Calculated properties

MgCd2ZnSO3 in Pm, #6, under uniaxial strain of -0.8% in the [010] direction / r²SCAN / lowest optical phonon frequency at Γ (imaginary shown as negative): 62.15 cm^-1
PbBr2 in P3m1 / r2SCAN+rVV10 / calculated density: 5.785 g/cm³ / mean distance to the closest neighbouring atom: 3.041 Å / a-axis lattice constant: 4.409 Å / ⟨d⟩ from the Pb site to its 6 NNs: 3.042 Å; vs expt.: PbBr2 (orthorhombic, Pnma): density = 6.63 g/cm³
AlGa4As5 in R3m / vdW-DF-cx / calculated E_g (direct): 0.587 eV; vs expt.: Al0.2Ga0.8As (alloy, F-43m): band gap = 1.7 eV (film, host layers of quantum well solar cell)
intermetallic ScTiAl4 in F-43m, #216 / MS1 / volume per atom: 17.1 Å³/atom
Ca2Ti2SnSiO10 in C2, #5, +0.75% biaxial strain parallel to (010) / HSE06 / calculated band-gap energy: 4.35 eV
La2Mn2O3Te2 in Immm, #71 / r²SCAN (remark: doubtful) / hole effective mass (harmonic mean over directions): 1.157 m_e
intermetallic Sc3FeRh2 in P4/mmm, #123 / r²SCAN / near-Fermi-level density of states (DOS, window half-width ≈ 0.2 eV): 0.692 states/eV per atom / spin polarisation in the vicinity of the Fermi level: -45.66 % / largest atomic spin magnetic moment: 2.517 μ_B
Cu2PbSTeSe in P21, #4 / r2SCAN+SOC (remark: doubtful: it includes the strain energy of another functional's geometry) / ΔE_f: -0.21 eV atom⁻¹
Nb3Mn2Pd in P4/mmm / MS0 / volume per atom: 14.9 Å³/atom
LaCo2B2 (lanthanum cobalt boride) in I4/mmm, #139 / r²SCAN / ρ(300 K): 23.5 uOhm cm; vs expt.: resistivity = 70 μΩ cm (polycrystal, 300 K, DC four-probe)
AgCuAsO4 in I-4, #82, shear strain of +4.5% between the [100] and [001] directions / PBEsol / calculated band-gap energy: 0.00 eV
intermetallic ZnPd2Cu in Fm-3m, #225, +1.6% biaxial strain parallel to (110) / HSE03 (remark: without LO-TO splitting) / highest optical phonon frequency at Γ: 207 cm^-1